DFT results

tetragonal Ba<sub>2</sub>O<sub>6</sub>TiZr in P4/mmm, #123 | PBE+rVV10L | theoretical band gap: 2.30 eV [experiment: Ba2O6TiZr (alloy, Pm-3m): band gap = 3.3 eV (diffuse reflectance)]
Pb2SnSe3 in P2/m, neutral Se vacancy (site 4 of 4), 24-atom cell, from the pure elements | DFT (LDA) (remark: doubtful) | E<sub>form</sub>: 2.24 eV
SiTi, slab model of the (100) surface, ≈7 Å thick, Ti → Ta substitution at the outermost Ti sites | DFT (LDA) | DOS near E<sub>F</sub> (about ±0.2 eV): 0.702 states/eV per atom
rhombohedral Al<sub>3</sub>As<sub>7</sub>Ga<sub>4</sub> in R3m, #160, Cd<sub>Al</sub> (site 2 of 3), 1-in-9 replacement | MACE-MPA-0 (machine-learned potential) | substitution energy E<sub>sub</sub>: 1.17 eV